Calculated properties

PBE0 gives CsLiSO4 in Pnma a cell length a of 8.839 Å, a unit-cell parameter b of 5.471 Å and a lattice parameter c of 9.589 Å. Experiment gives CsLiSO4 (Pnma) a = 8.82, b = 5.456, c = 9.456 Å (diffraction, on the paper's own axes).
DFT (LDA) predicts that BiVO$_8$Se$_2$ in #14 has a cell length a of 6.662 Å, a unit-cell parameter b of 7.036 Å, a lattice parameter c of 26.585 Å and a lattice angle β of 90.82 °.
optB88-vdW gives Nb$_3$KO$_8$ in #63 a cell length a of 3.816 Å, a unit-cell parameter b of 21.288 Å and a lattice parameter c of 8.974 Å. In the lab, it shows a = 3.799, b = 21.16, c = 8.903 Å (diffraction, on the paper's own axes).
DFT-HSE06 gives La$_3$Te$_4$ in #220 a cell length a of 9.631 Å. As measured, it has a = 9.634 Å (Th3P4 type).
DFT (LDA) gives Ni2ZrAl in Fm-3m a cell length a of 5.999 Å. Experimentally, it has a = 6.123 Å (Cu2MnAl type).
r2SCAN+rVV10 gives Li2MoO3(TeO3) in P21/c a cell length a of 5.355 Å, a unit-cell parameter b of 12.917 Å, a lattice parameter c of 8.390 Å and a lattice angle β of 124.57 °.
BLYP predicts that Mo$_2$S$_3$ in #11 has a cell length a of 6.306 Å, a unit-cell parameter b of 3.302 Å, a lattice parameter c of 8.906 Å and a lattice angle β of 103.16 °.
DFT-r2SCAN gives orthorhombic ZnSb in Pbca a cell length a of 6.220 Å, a unit-cell parameter b of 7.729 Å and a lattice parameter c of 8.138 Å. Experiment gives it a = 6.162 Å (orthorhombic ZnSb, single crystal, 9 K, single-crystal XRD, on the paper's own axes).
vdW-DF-cx gives D022 Al$_3$V a cell length a of 3.751 Å and a lattice parameter c of 8.269 Å. Experiment gives Al3V (I4/mmm) a = 3.78, c = 8.322 Å (tetragonal).
DFT-PBE gives ScCl$_3$ in #148 a cell length a of 6.489 Å and a lattice parameter c of 20.397 Å. Experimentally, ScCl3 (R-3) has a = 6.384, c = 17.78 Å (BiI3 type).
AM05 gives α-SrSiO$_3$ a cell length a of 12.374 Å, a unit-cell parameter b of 7.168 Å, a lattice parameter c of 10.891 Å and a lattice angle β of 111.69 °. In experiments on it, a = 12.305, b = 7.129, c = 10.861 Å (single crystal, single-crystal diffraction, on the paper's own axes).
DFT (LDA) predicts that LiSrBO3 in P21/c has a cell length a of 6.292 Å, a unit-cell parameter b of 6.621 Å, a lattice parameter c of 7.494 Å and a lattice angle β of 121.99 °. In experiments on it, a = 6.476, b = 6.684 Å (diffraction, on the paper's own axes).
revTPSS predicts that B1 DyAs has a cell length a of 5.764 Å. When DyAs (Fm-3m) is measured, a = 5.789 Å (NaCl structure).
r2SCAN+D3 predicts that Ca$_4$PrO$_{10}$B$_3$ in #8 has a cell length a of 8.113 Å, a unit-cell parameter b of 15.943 Å, a lattice parameter c of 3.603 Å and a lattice angle β of 101.37 °. As measured, Ca4PrO10B3 (Cm) has a = 8.135, b = 16.067, c = 3.602 Å (295 K, powder XRD, on the paper's own axes).
rev-vdW-DF2 predicts that Dy$_2$Ba$_3$P$_4$S$_{16}$ in #60 has a cell length a of 19.043 Å, a unit-cell parameter b of 10.232 Å and a lattice parameter c of 12.590 Å. In experiments on it, a = 19.112, b = 10.265, c = 12.602 Å (293 K, diffraction, on the paper's own axes).
BLYP predicts that FeB-type TiSi has a cell length a of 6.680 Å, a unit-cell parameter b of 3.669 Å and a lattice parameter c of 5.065 Å. Experimentally, it has a = 6.55, b = 3.64, c = 4.99 Å (published cell of synthetic TiSi, on the paper's own axes).